Simulation summary

ordered Hf₀.₅Zr₀.₅SSe (space group P3m1), (0001) biaxial strain, ε_∥ = +2.4%, ε_⊥ = 0; r2SCANh; computed lowest direct band-gap energy E_dir: 1.927 eV
Ba₃Ti₃O₈ (space group C2/m), uniaxial strain ε = +1% along [100]; PET-OMat-S (machine-learned potential); strain energy: 0.794 meV atom⁻¹; σ_uniaxial (tensile > 0): 1.759 GPa
ScGaO₃ (space group P6₃/mmc); DFT (r2SCAN); energy difference ΔE with respect to the C2/m phase: -82.11 meV atom⁻¹
LaBi₃O₈ (space group Cm), +3% equibiaxial strain in (100); DFT (r2SCAN); half-trace of the in-plane stress tensor (compression negative): 5.292 GPa
Fe₃Co₂Pt (space group P3̄m1); DFT (PBE); cell volume per atom: 12 Å³/atom
ordered Hf₀.₅Zr₀.₅TaSi₂ (space group Pm); DFT-LDA; volumetric mass density: 9.899 g/cm3; mean distance to the closest neighbouring atom: 2.510 angstrom; cell parameter a: 5.072 angstrom; unit-cell parameter b: 3.722 angstrom; c: 6.612 angstrom; angle β between the conventional lattice vectors a and c: 90.16 deg
InAlPSb (space group P3m1), +2.25% biaxial strain in the (11-20) plane; PET-OMAD-S (machine-learned potential); cell volume per atom: 28 Å³/atom
Zr₄WC₅ (space group R3̄m), uniaxial strain ε = +2.4% along [0001]; DFT (PBE); density of states within about 0.2 eV of the Fermi energy: 0.226 states/eV per atom
2H-SiC, +1.5% equibiaxial strain in (101̄0); CHGNet 0.3.0 (machine-learned potential); cell volume per atom: 11 Å³/atom [experiment: unstrained SiC (P63mc): volume 10.34 Å³/atom (diffraction)]
MgNi₂O₃ (space group P3̄m1), -3% equibiaxial strain in (0001); WC (remark: doubtful); m_h* (harmonic average over directions): 1.260 m_e
anatase TiO₂; DFT (PBEsol); energy difference ΔE with respect to the Pbca phase: -6.96 meV atom⁻¹
Sb2O3 (space group P-3m1), at 3 GPa; DFT (PBE); computed band gap: 0.4 eV [experiment: Sb2O3 (senarmontite, Fd-3m) at ambient pressure: band gap 4.2 eV]
Hf2TiSiO8 (space group Cmm2), -2% biaxial strain in the (100) plane; DFT (PBE); maximum first-shell bond length around silicon: 1.847 angstrom; lattice strain perpendicular to the (100) planes: 0.676 %
Bi₂FeAlO₆ (space group R3); MACE-MPA-0 (machine-learned potential); stiffness matrix element C44: 41.18 GPa; Poisson's ratio from the Hill-averaged bulk and shear moduli: 0.299; longitudinal wave velocity of the polycrystalline aggregate: 4.591 km/s; polycrystalline transverse sound velocity: 2.456 km/s; Θ_D (elastic): 353.3 K
ordered Mg₀.₅Hg₀.₂₅Zn₀.₂₅Se (space group Cm); DFT (PBEsol); formation energy from the elements: -0.8 eV per atom
AgAu₂N (space group P4/mmm), +0.5% equibiaxial strain in (001); DFT (PBEsol) (remark: doubtful); cell parameter a: 4.207 angstrom; shortest N–neighbor distance in the first coordination shell: 2.104 angstrom
fluorite-type VH₂; MACE-MPA-0 (machine-learned potential); cell volume per atom: 6 Å³/atom [experiment: volume 6.49 Å³/atom (diffraction)]
Pb2ZrTiO6 (space group P4mm); DFT (PBEsol); cell volume per atom: 13 Å³/atom
TaMoCN (space group Cm); PET-OMAD-S (machine-learned potential); formation energy from the elements: -0.8 eV per atom
ordered In₀.₅Al₀.₅P (space group P6̄m2); DFT (PBEsol); avg. Fermi velocity v_F: 3.696 10⁵ m/s
gray antimony (Sb); SevenNet-l3i5 (machine-learned potential); stiffness matrix element C44: 19.29 GPa [experiment: C44 39.3 GPa (single crystal, 295 K)]
WMoO6 (space group P4/nmm), +3% biaxial strain in the (001) plane; DFT (PBEsol); cell volume per atom: 14 Å³/atom
ordered PbZr₀.₅Ti₀.₅O₂S (space group I4mm); DFT-LDA; cell parameter a: 5.471 angstrom; c: 11.26 angstrom; volumetric mass density: 6.719 g/cm3; mean distance to the closest neighbouring atom: 2.151 angstrom
L21 Ni₂MgSn; DFT (PBEsol); cell volume per atom: 14 Å³/atom [experiment: volume 14.17 Å³/atom (diffraction)]